DFT results

vacancy-ordered double perovskite potassium hexabromoplatinate(IV); r²SCAN+D3; average volume per atom: 29.9 Å^3/atom; vs experiment: volume = 30.80 Å³/atom (diffraction)
AcSeBr in P2$_{1}$/c; r²SCAN+rVV10; average volume per atom: 35.3 Å^3/atom
Pr$_{2}$BeSb$_{4}$ in P$\bar{4}$m2; r²SCAN+rVV10; average volume per atom: 26.5 Å^3/atom
LiTaS3 in Cm; DFT (r2SCAN); average volume per atom: 20.3 Å^3/atom
AgNiCoF$_{6}$ in Cccm; r²SCAN+U; average volume per atom: 13.1 Å^3/atom
P2SeS in Cc; r²SCAN+D4; average volume per atom: 29.1 Å^3/atom
V$_{5}$Ge$_{2}$Si in I4/mcm; DFT (r2SCAN); average volume per atom: 13.6 Å^3/atom
AgIn in Pmma; DFT (r2SCAN); average volume per atom: 20.4 Å^3/atom
BeF2 in P-4m2; DFT-PBE; average volume per atom: 18.7 Å^3/atom; vs experiment: BeF2 (P6222): volume = 12.43 Å³/atom (diffraction)
MgVHO$_{2}$ in P4/mmm; DFT (r2SCAN); average volume per atom: 9.7 Å^3/atom
Bi$_{3}$O$_{3}$SF in P4/nmm; r²SCAN+rVV10; average volume per atom: 16.3 Å^3/atom
NbMo2B6 in P6/mmm; DFT (r2SCAN); average volume per atom: 8.9 Å^3/atom
Hf$_{2}$Os$_{2}$Ir$_{4}$B in P4/mmm; DFT (r2SCAN); average volume per atom: 14.5 Å^3/atom
Ba3Pb2Ta2O12 in P4/mmm; DFT (r2SCAN); average volume per atom: 14.9 Å^3/atom
Cs$_{2}$KFeF$_{6}$ in Fm$\bar{3}$m; hybrid DFT (HSE06); average volume per atom: 19.0 Å^3/atom
CsCrH$_{2}$F$_{2}$ in R3m; r²SCAN+rVV10; average volume per atom: 18.8 Å^3/atom
chromium sulfide chloride in I4$_{1}$md; DFT-PBE; average volume per atom: 20.4 Å^3/atom
MnTiCl$_{5}$ in C2/m; r²SCAN+U; average volume per atom: 25.2 Å^3/atom
Na$_{3}$TlInGa in Imm2; DFT (r2SCAN); average volume per atom: 23.5 Å^3/atom
KFeSe$_{2}$ in C2/c; DFT (r2SCAN); average volume per atom: 28.1 Å^3/atom
TbNiAs in P63/mmc; DFT-PBE; average volume per atom: 18.5 Å^3/atom
LuY$_{2}$Ge$_{2}$ in P4/mbm; DFT (r2SCAN); average volume per atom: 23.8 Å^3/atom
NaHgIn$_{4}$ in Pmmm; DFT (r2SCAN); average volume per atom: 25.9 Å^3/atom
OsReBr$_{6}$ in P$\bar{3}$1m; DFT (r2SCAN); average volume per atom: 29.7 Å^3/atom